Calculated properties

Calculations on orthorhombic TaTi3Co12 in Immm with PET-OMat-S (machine-learned potential) yield a volume per atom of 11.8 Å3/atom. Calculations on monoclinic WAlSe4 in C2/m with SG4 yield a volume per atom of 20.4 Å3/atom. As measured, YTaO4 (P2/c) has a volume of 12.22 Å³/atom (diffraction). Calculations on tetragonal YTaO4 (yttrium orthotantalate) in I4_1md with SevenNet-0 (machine-learned potential) yield a volume per atom of 13.6 Å3/atom. With MACE-MPA-0 (machine-learned potential), we obtain for trigonal IrPd2Te6 in P-31m a volume per atom of 25.8 Å3/atom. With r2SCAN+D3(BJ)-ATM, we obtain for trigonal Rb2YScS4 in P-3m1 a volume per atom of 25.5 Å3/atom. In experiments on UB2O6 (C2/c), the volume is 12.85 Å³/atom (diffraction). Calculations on monoclinic UB2O6 (uranyl metaborate) in C2/c with rVV10 yield a volume per atom of 12.9 Å3/atom. With MACE-MPA-0 (machine-learned potential), we obtain for rhombohedral La3NiBi in R-3m a volume per atom of 31.1 Å3/atom. With PET-MAD-S 1.6 (machine-learned potential), we obtain for orthorhombic Pd4Cu5 in Immm a volume per atom of 13.1 Å3/atom. With HSE, we obtain for monoclinic HfTa3Pt4Si4 in Pm a volume per atom of 15.2 Å3/atom. Calculations on tetragonal HfTiPt9In in I4/mmm with PET-OMAD-S (machine-learned potential) yield a volume per atom of 15.5 Å3/atom. With r2SCAN+D3(BJ), we obtain for monoclinic Mg3MoN4 in C2/m a volume per atom of 12.0 Å3/atom. When In2S3 (R-3c) is measured, the volume is 21.83 Å³/atom (diffraction). Calculations on monoclinic In2S3 (diindium trisulfide) in Cc with HSE yield a volume per atom of 26.7 Å3/atom.